Computed values

Q: What does PBE give for silica (SiO2) (#82)?
A: The formation energy is -2.68 eV atom⁻¹.
When SiO2 (low quartz (α-quartz), P3121) is measured, the formation enthalpy is -910.9 kJ/mol (298 K).

Q: What does r2SCAN give for zinc iron nitride (Zn4Fe4N7) (#216)?
A: The formation energy is 0.05 eV atom⁻¹.

Task: estimate the PBE0 result for potassium tetrafluorobromate (KBrF4) (#123).
Answer: formation energy -1.61 eV atom⁻¹
Experiment gives KBrF4 (I4/mcm) a formation enthalpy of -967.4 kJ/mol, or -1.671 eV/atom (quoted from Shagalov's 2010 dissertation).

Task: estimate the r2SCAN result for europium(II) metaborate (EuB2O4) (#41).
Answer: formation energy -2.86 eV atom⁻¹

Q: What does r2SCAN give for Cs4PdSn4 (C2/c)?
A: The formation energy is -0.43 eV atom⁻¹.

Task: estimate the r2SCAN+rVV10 result for CrBr2F2 (Cmmm).
Answer: formation energy -1.84 eV atom⁻¹

Q: What does r2SCAN give for intermetallic AcPt2Sn2 (#11)?
A: The formation energy is -0.99 eV atom⁻¹.

Task: estimate the r2SCAN result for Nb2OsAl3 (P63/mmc).
Answer: formation energy -0.51 eV atom⁻¹